AuI7PbSn (P1, No. 1) by DD-r2SCANH => calculated band gap 1.6 eV
Ni3In (Pm-3m), +2.4% uniaxial strain along [001], other dimensions held by HSE06 => calculated band gap 0.0 eV; vs expt.: unstrained Ni3In (P63/mmc): band gap 0 eV (a metal, no gap)
LiNbO3-type ZnTiO3 (R3c), +1.6% uniaxial strain along [1-100] by TASK => calculated band gap 3.6 eV; vs expt.: unstrained ZnTiO3 (R-3): band gap 3.06 eV
AgYGaSn (Pmmm), on the lattice of MgYGaSn by r2SCAN => calculated band gap 0.0 eV
CoHf2V3 (R-3m, No. 166) by PBEsol+DMFT => calculated band gap 0.0 eV
hafnium titanate (HfTiO4) (I4_1/amd, No. 141) by HSE06 => calculated band gap 5.2 eV; vs expt.: HfTiO4 (orthorhombic, Pbcn): optical gap 3.42 eV (film, annealed, indirect allowed transition, XPS Hf:Ti 0.38:0.62, optical absorption)
AgAl2CuSe4 (I-42m, No. 121) by evGW0@r2SCAN => calculated band gap 1.7 eV
GeSi3 (P2/m, No. 10) by TASK => calculated band gap 0.9 eV
LaRu2Si2N (I4/mmm), +1.5% uniaxial strain along [110] by HSE06 => calculated band gap 0.0 eV
Ga2SeTe (P-6m2, No. 187), ε_[11-20] = +2.4%, uniaxial by GW (G₀W₀@r2SCAN) => calculated band gap 1.1 eV; vs expt.: GaTe0.5Se0.5 (alloy, monoclinic, C2/m): band gap 1.8 eV (nanostructure, photoluminescence)
SiTi3 (I4/mmm, No. 139), using the Ti3Ge cell parameters by r2SCAN => calculated band gap 0.0 eV
HfInTiZn (P4mm, No. 99) by HSE03 => calculated band gap 0.0 eV